DFT results

Compound & Symmetry & System & measured & Theory & Result \\
\hline
Pb7F12Br2 & P-6 & - & - & hybrid DFT (HSE06) & calculated largest energy gap near the Fermi level 5.158 eV; calculated E_gap (HOMO-LUMO) 5.158 eV \\
WTa10 & C2/m & - & - & BEEF-vdW & calculated VBM–CBM gap 0.00 eV \\
SrY2O4 & Fd-3m & - & SrY2O4 (Pnma): volume = 14.58 Å³/atom (diffraction) & DFT-LDA & volume 15.9 Å³/atom \\
Rh7In & Fm-3m & neutral In vacancy, 32-atom cell & - & hybrid DFT (HSE06) & electronic DOS in a window of about ±0.4 eV centered on the Fermi energy 0.786 states/eV per atom \\